compound & space group & system & expt. & functional & volume [Å³ per atom] \\
\hline
aurostibite (gold diantimonide) & - & at 4 GPa & AuSb2 (Pa-3) at ambient pressure: volume = 24.60 Å³/atom (diffraction) & LDA & 23.8 \\
alpha-Sn & Fd-3m & +2% uniaxial strain along [111] & unstrained Sn (Fd-3m): volume = 34.19 Å³/atom (diffraction) & r2SCAN & 35.8 \\
β-cristobalite SiO2 & I-42d & - & SiO2 (P3221): volume = 13.03 Å³/atom (diffraction) & PET-OMAD-S+D3(BJ) (machine-learned potential) & 14.4 \\
hexagonal diamond Si & P63/mmc & +1.5% uniaxial strain along [11-20] & unstrained Si (Fd-3m): volume = 20.02 Å³/atom (diffraction) & SCC-DFTB (tight binding) & 20.5 \\
hexagonal nickel(II) sulfide & - & at 10 GPa & NiS (P63/mmc) at ambient pressure: volume = 13.71 Å³/atom (300 K, diffraction) & r2SCAN & 12.4 \\
Ti$_2$Co & Fm$\bar{3}$m & - & Ti2Co (Fd-3m): volume = 12.70 Å³/atom (diffraction) & PBE & 16.2 \\
nickeline (nickel arsenide) & P6$_3$/mmc & - & volume = 14.07 Å³/atom (diffraction) & MACE-MPA-0 (machine-learned potential) & 14.6 \\
B2 CoAl & Pm-3m & at 10 GPa & - & MEAM (force field) & 11.1 \\
CsCl-type RuHf & - & - & volume = 16.77 Å³/atom (diffraction) & PBE & 17.0 \\
InGaBP$_3$ & P3m1 & - & - & PET-OMAD-S (machine-learned potential) & 18.7 \\
AlInN$_2$ & P3m1 & -1.6% biaxial strain in the (0001) plane & - & PBE & 12.9 \\
NaCl-type calcium sulfide & - & at 2 GPa & CaS (Fm-3m) at ambient pressure: volume = 23.03 Å³/atom (diffraction) & r2SCAN & 22.5 \\